Crystal	Space group	Method	Remark	ΔHf [eV atom⁻¹]	expt.
TiV3Co4Si4	Pm	PBE	doubtful: it includes the strain energy of another functional's geometry	-0.6	-
CuPt-ordered In2AsSb	R3m	PBE	-	-0.2	-
19H-SiC	-	r2SCAN	-	-0.4	SiC (F-43m): formation enthalpy -73.1 kJ/mol (give or take 0.033, at 298 K)
Li4OS	P-43m	PBEsol	-	-1.3	-
NaMn2SnF9	C2/c	PBE+U	-	-2.8	-
YSc4N5	I4/m	PBEsol	doubtful: it includes the strain energy of another functional's geometry	-2.0	-
Hf3Ge3N8	C2	PET-MAD-S 1.6 (machine-learned potential)	-	-0.9	-
W2S3Se	P3m1	optB88-vdW	-	-0.9	-
Ta3Ga2	P4/mbm	PBE	-	-0.3	-
delafossite CuAlO2	R-3m	PBEsol	-	-2.1	-
zinc-blende GeC	-	SevenNet-0 (machine-learned potential)	-	0.4	-
TaSi2C3	P3m1	optB88-vdW	doubtful: it includes the strain energy of another functional's geometry	0.5	-
ZrTi3N4	I4/mmm	PET-OMAD-S (machine-learned potential)	-	-1.9	-
Pb4SSe3	P4/mmm	LDA	-	-0.5	-
FeCo2B	Pnma	MACE-MPA-0 (machine-learned potential)	-	-0.2	-
BaCaNb2O6	P4/mmm	r2SCAN	-	-3.1	-
ScBN2	P-6m2	LDA	-	-0.4	-
PdAg3Cu2Sn2	Pm	PBE	doubtful: it includes the strain energy of another functional's geometry	0.0	-
LiMg14Ga	Amm2	PET-OMat-S (machine-learned potential)	-	0.0	-
KYCrO4	Pbcm	PBE+U	-	-2.7	-
CoNiSnS4	Cm	PBE	doubtful: it includes the strain energy of another functional's geometry	-0.3	-
Al3P3N8	R-3m	optB88-vdW	doubtful: it includes the strain energy of another functional's geometry	-1.0	-
cubic CsPbBr3	Pm-3m	LDA	-	-1.6	-
Fe5Co3Mn2	P4/mmm	PBEsol	-	0.0	-